LDA gives In2ZnHfN4 in Pm, no. 6 (remark: doubtful: it includes the strain energy of another functional's geometry) an energy of formation of -0.81 eV per atom.
r2SCAN+D3(BJ) predicts that Si3GeS4 in Cm, no. 8 has a shear modulus (Hill average) of 21.69 GPa, a Young's modulus (Hill average) of 52.63 GPa, a highest zone-centre vibration of the computed cell of 584.1 cm⁻¹, an energy of mixing from SiS and GeS in the Cmc21 structure of 0.500 meV/atom and a Poisson's ratio (Hill average) of 0.213.
In the lab, AlIn3P4 (alloy, P63mc) shows a band gap of 2.05 eV (nanostructure, 300 K, cathodoluminescence). r2SCAN predicts that AlIn3P4 in P-43m, no. 215 (-3% strain along the [111] axis, no transverse cell relaxation) has a calculated band gap of 1.73 eV.
PBEsol gives Sc4Fe3Ru in Im-3m, no. 229 a bulk modulus of 116 GPa.